Simulation summary

Compound & Symmetry & System & Functional & Remark & Result & experimental value \\
\hline
BST50 & R3m & -1% biaxial strain in the (0001) plane & rigid-ion Morse (force field) & doubtful & mean atomic volume 12 Å3/atom & - \\
Rb2V2Sb2O7 & P-3m1 & - & r2SCAN & - & total magnetic moment per atom 0.0 μB/atom & - \\
ReMoS₄ & - & nanosheet, +0.8% biaxial strain in its plane & PBEsol & - & average DOS within approximately ±0.2 eV of the Fermi level 0.586 states/eV per atom & - \\
monoclinic indium monoselenide & - & - & PBE+D3(BJ) & - & lowest ω_opt(Γ) (< 0 if imaginary) 50.49 cm^-1 & - \\
Ga2SeS & - & sheet, +1% uniaxial strain along a shortest lattice vector & PBE & - & calculated energy band gap 1.9 eV & - \\
Cr₂FeSe₄ & C2/m & +3% biaxial strain in the (010) plane, other dimensions held & MACE-MPA-0 (machine-learned potential) & - & strain energy per atom 10.35 meV atom⁻¹; mean in-plane stress (negative in compression) 2.800 GPa & - \\
AlIn₂As₃ & I-4m2 & - & r2SCAN & - & Debye temperature ΘD from the average sound velocity 287.0 K & - \\
In₄P₃As & Cm & +1% biaxial strain in the (001) plane & rSCAN & - & CBM effective mass 0.06 m0 & - \\
Au₃Ni₅ & I4/mmm & - & EAM (force field) & - & lowest ω_opt(Γ) (< 0 if imaginary) 22.38 cm^-1 & - \\
tin dioxide & Fd-3m & - & MACE-MPA-0+D3(BJ) (machine-learned potential) & - & isotropic shear modulus μ (Hill approximation) 10.51 GPa; Hill-averaged Young's modulus 29.90 GPa; C11 71.00 GPa; C12 61.83 GPa; C44 18.12 GPa & SnO2 (P42/mnm): Young's modulus 233 GPa; SnO2 (cassiterite (rutile structure), P42/mnm): shear modulus 101.8 GPa (298 K, isotropic average) \\
AgRb₂SbO₄ & P2₁/m & - & vdW-DF & doubtful & hole conductivity effective mass (directional harmonic mean) 1.837 m0 & - \\
2H-silicon & - & -2.25% biaxial strain in the (0001) plane, other dimensions held & MACE-MPA-0 (machine-learned potential) & - & lowest ω_opt(Γ) (< 0 if imaginary) 129.6 cm^-1 & - \\
SrCdLi₂H₆ & P4/mmm & - & PBEsol & - & D_calc 3.844 g cm⁻³; mean nearest-neighbour distance 1.929 angstrom; a-axis lattice constant 3.627 angstrom; unit-cell parameter c 7.222 angstrom; mean Cd-site bond distance (CN = 12) 2.538 angstrom & - \\
FeIr & R-3m & - & PBEsol & - & average DOS within approximately ±0.4 eV of the Fermi level 0.950 states/eV per atom; largest local spin magnetic moment μ_spin 2.336 Bohr magnetons & - \\
Al₆WTa & P4/mmm & - & WC & - & average DOS within approximately ±0.2 eV of the Fermi level 0.460 states/eV per atom & - \\
In₂Ag₂SSe₃ & C2 & -2.25% uniaxial strain along [100] & PET-MAD-S 1.6 (machine-learned potential) & - & mean atomic volume 27 Å3/atom & - \\
MoTaS₄ & P-6m2 & +3.6% biaxial strain in the (0001) plane & PBE+D3(BJ) & - & a-axis lattice constant 3.341 angstrom; unit-cell parameter c 11.90 angstrom; D_calc 5.847 g cm⁻³; mean nearest-neighbour distance 2.461 angstrom; shortest Ta nearest-neighbour distance 2.477 angstrom; distance from tantalum to the furthest atom in its first coordination sphere 2.477 angstrom & - \\
MgO & - & sheet & PBEsol & - & calculated energy band gap 3.1 eV & - \\
V₂TiHfSi₄ & Pm & - & PET-OMat-S (machine-learned potential) & - & formation energy -0.6 eV per atom & - \\
Au₆Cs₄S₅ & P31m & +1.5% biaxial strain in the (0001) plane & PBEsol+D3(BJ) & doubtful: it relaxed to a cell whose proportions differ from the given one's by over 8% & mean atomic volume 27 Å3/atom & unstrained Au6Cs4S5 (P31m): volume 32.04 Å³/atom (diffraction) \\
TlNd₃ & Pm-3m & - & r2SCAN & - & mean atomic volume 31 Å3/atom & volume 29.81 Å³/atom (diffraction) \\
cubic perovskite magnesium metastannate & - & - & PBE0@PBE & - & calculated energy band gap 3.2 eV & MgSnO3 (phase not stated): optical gap 3.38 eV (film, direct allowed, spray-deposited from 1:1 Mg:Sn solution, annealed at 500 C, Tauc plot) \\
Zr₂Pb₃O₇ & I4/mmm & - & HSE06 & - & calculated energy band gap 3.1 eV & - \\
ZrTiCr2Fe2 & Amm2 & -2% biaxial strain in the (010) plane & PBE & - & mean atomic volume 14 Å3/atom & - \\